Simulation summary

cubic PZO (Pm-3m) / MACE-MPA-0 (machine-learned potential) / volume 14.9 Å³/atom [lab value: PbZrO3 (Pbam): volume 14.27 Å³/atom (100 K, diffraction)]
WMoSe3Te, sheet, +1.5% uniaxial strain in its plane, at right angles to a shortest lattice vector / HSE06@PBE (remark: doubtful) / electron affinity 3.67 eV
InSbOF5 (C2/m), +2.25% shear strain between [001] and [010] / SevenNet-0 (machine-learned potential) / energy relative to the unstrained cell 0.251 meV/atom / shear stress 0.241 GPa
4H-silicon carbide / PBE / volume 10.5 Å³/atom [lab value: SiC (R3m): volume 10.35 Å³/atom (diffraction)]
Sr2Sc2FeO6 (P1) / PBE+U / volume 14.4 Å³/atom
InAu7O4 (C2/m) / r2SCAN / formation energy -0.07 eV/atom
HfAl2SrO6 (R32) / LDA / calculated band gap 3.80 eV
PdSb2S6 (C2/m) / SevenNet-l3i5 (machine-learned potential) (remark: doubtful: it includes the strain energy of another functional's geometry) / formation energy -0.08 eV/atom
CoNbSe4 (P-6m2) / vdW-DF-C09 / volume 19.5 Å³/atom
GaAl2N3 (P-3m1), -1.2% biaxial strain in the (0001) plane / LDA / calculated smallest direct gap 2.462 eV [lab value: GaAl2N3 (alloy, P63mc): band gap 4.87 eV (film, optical transmittance and reflectance)]
Cs2TaNbO6 (Fm-3m), at 2.5 GPa / mBJ / calculated band gap 2.44 eV
rhombohedral BTO, +3% biaxial strain in the (0001) plane / PBE0 / calculated band gap 4.88 eV [lab value: unstrained BaTiO3 (P4mm): band gap 3.1 eV (powder, diffuse reflectance)]
Ti2La2O5Se (P4/mmm) / MACE-MPA-0 (machine-learned potential) / formation energy -2.89 eV/atom
SbBP2 (P3m1) / LDA / volume 17.1 Å³/atom
GeO2 (germania) (Ima2) / PBE+D3 / calculated smallest direct gap 3.815 eV [lab value: GeO2 (rutile, P42/mnm): band gap 4.68 eV]
ordered GaTe0.5Se0.5 (P3m1), -0.8% biaxial strain in the (0001) plane / r²SCAN+D3(BJ) / calculated band gap 0.88 eV [lab value: GaTe0.5Se0.5 (alloy, monoclinic, C2/m): band gap 1.8 eV (nanostructure, photoluminescence)]
MoTaSe4 (P-6m2), +1.6% uniaxial strain along [11-20] / LDA / calculated band gap 0.00 eV
Be (beryllium) (P63/mmc), +1.6% biaxial strain in the (0001) plane, other dimensions held / PET-MAD-S 1.6 (machine-learned potential) (remark: without LO-TO splitting) / highest zone-center phonon 656 cm-1
ordered ZnSe0.5Te0.5 (P-4m2), +0.5% biaxial strain in the (100) plane / PBEsol / lattice constant c 5.864 Å / density 5.552 g/cm³ / mean distance to the nearest neighbour 2.509 Å / shortest distance from Te to its first shell of neighbours 2.603 Å / longest distance from Te to its first shell of neighbours 2.607 Å / strain normal to the (100) plane -0.375 %
ordered CoNiSi0.5Ge1.5 (Pm), -3% uniaxial strain along [010] / PBE / density of states within about 0.2 eV of the Fermi level 0.388 states/eV per atom
Sr2TiRuO6 (I4/m), +1.6% biaxial strain in the (001) plane / SevenNet-0 (machine-learned potential) / energy relative to the unstrained cell 4.417 meV/atom / mean in-plane stress, positive in tension 3.517 GPa
rock-salt lanthanum arsenide (Fm-3m), -0.5% biaxial strain in the (110) plane / PET-MAD-S 1.6 (machine-learned potential) / volume 28.9 Å³/atom [lab value: unstrained LaAs (Fm-3m): volume 29.09 Å³/atom (diffraction)]
AgRb5Te3 (P-62m), at 1 GPa / HSE06@PBE / calculated band gap 1.80 eV
wurtzite cadmium selenide, +0.75% biaxial strain in the (0001) plane / SevenNet-0+D3(BJ) (machine-learned potential) (remark: without LO-TO splitting) / highest zone-center phonon 179 cm-1